DFT results

Formula & Space group & System & Theory & Remark & Result & observed \\
\hline
beta-K2SO4-type Ba$_{2}$SiO$_{4}$ & - & - & r²SCAN & - & a 7.519 Å; cell length b 5.804 Å; length of lattice vector c 10.25 Å; D$_{calc}$ 5.444 g cm⁻³; average nearest-neighbor distance 1.929 Å; mean nearest-neighbour (NN) separation for barium 2.658 Å & a = 7.507, b = 5.811, c = 10.22 Å (powder XRD, on the paper's own axes), density 5.48 g/cm³ (Eu2+-activated phosphor) \\
Ag7 Cu2 In3 & Pm, monoclinic & Cd$_{In}$ defect (12-fold site), 1 out of 9 & r²SCAN & - & a 4.976 Å; cell length b 9.439 Å; length of lattice vector c 5.103 Å; doped-site bond distance d$_{avg}$, averaged over the 12 nearest neighbours 2.955 Å; relative change in volume per atom -0.394 % & - \\
S3 Sn1 Sr1 & Cmcm, orthorhombic & - & HSE06 & - & a 3.806 Å; cell length b 12.71 Å; length of lattice vector c 9.490 Å & - \\
orthorhombic Cu$_{3}$AsS$_{4}$ & - & Al$_{As}$ defect, 1 out of 4 & r²SCAN & - & a 7.354 Å; cell length b 6.393 Å; length of lattice vector c 6.140 Å; doped-site bond distance d$_{avg}$, averaged over the 4 nearest neighbours 2.256 Å; relative change in volume per atom -0.298 % & - \\
Pd3NiSb8 & R-3 & - & r²SCAN & - & a 9.129 Å; length of lattice vector c 11.22 Å & - \\
Ag1 O4 Ru1 & I4$_{1}$/a, tetragonal & - & r²SCAN & - & a 5.125 Å; length of lattice vector c 11.68 Å; D$_{calc}$ 5.907 g cm⁻³; average nearest-neighbor distance 1.857 Å & - \\
Mo3Se4 & R-3 & Te substituting for Se (3-fold site), 12.5% Te & r²SCAN & - & a 9.847 Å; length of lattice vector c 11.25 Å; doped-site bond distance d$_{avg}$, averaged over the 3 nearest neighbours 2.739 Å; relative change in volume per atom 1.804 % & - \\
N1 Nb1 O2 Sr1 & P4mm, tetragonal & La$_{Sr}$ defect, 1 out of 8 & r²SCAN & - & a 3.955 Å; length of lattice vector c 4.439 Å; doped-site bond distance d$_{avg}$, averaged over the 8 nearest neighbours 2.654 Å; relative change in volume per atom -1.101 % & - \\
In3GaTe3S & Cm & - & r²SCAN & - & a 6.830 Å; cell length b 11.97 Å; length of lattice vector c 6.905 Å & - \\
Hf1 N5 Ti2 Zr2 & Immm, orthorhombic & - & r²SCAN & - & a 3.145 Å; cell length b 4.460 Å; length of lattice vector c 15.73 Å & - \\
wolframite-type ScNbO$_{4}$ & P2/c, monoclinic & - & r²SCAN & - & a 4.828 Å; cell length b 5.694 Å; length of lattice vector c 5.101 Å & - \\
Sc1 Se2 Y1 & P$\bar{3}$m1, trigonal & - & r²SCAN & - & a 3.877 Å; length of lattice vector c 6.909 Å & - \\
Pb1 Te3 & P4/nmm, tetragonal & Se$_{Te}$ defect (next to 6 Te), 1 out of 24 & r²SCAN & doubtful: the k-mesh, or the interpolation on it, may be too coarse & a 4.556 Å; length of lattice vector c 12.92 Å; doped-site bond distance d$_{avg}$, averaged over the 6 nearest neighbours 3.125 Å & - \\
Hg1 O6 Pd1 Rh2 & Cmmm, orthorhombic & Cl$_{O}$ defect (2-fold site), 1 out of 18 & r²SCAN & - & a 7.346 Å; cell length b 10.54 Å; length of lattice vector c 3.080 Å; doped-site bond distance d$_{avg}$, averaged over the 2 nearest neighbours 2.204 Å; relative change in volume per atom 3.426 % & - \\
Hf1 Mg2 Sb4 Zr1 & P2/m, monoclinic & - & r²SCAN & - & a 7.136 Å; cell length b 4.119 Å; length of lattice vector c 7.375 Å; D$_{calc}$ 6.517 g cm⁻³; average nearest-neighbor distance 2.935 Å; average distance from Mg to its 6 nearest neighbors 2.968 Å & - \\
Al4 Ni1 Pt1 Ru2 & Pmm2, orthorhombic & - & r²SCAN & - & a 3.089 Å; cell length b 4.111 Å; length of lattice vector c 8.276 Å; D$_{calc}$ 8.909 g cm⁻³; average nearest-neighbor distance 2.533 Å; average distance from Pt to its 14 nearest neighbors 2.753 Å & - \\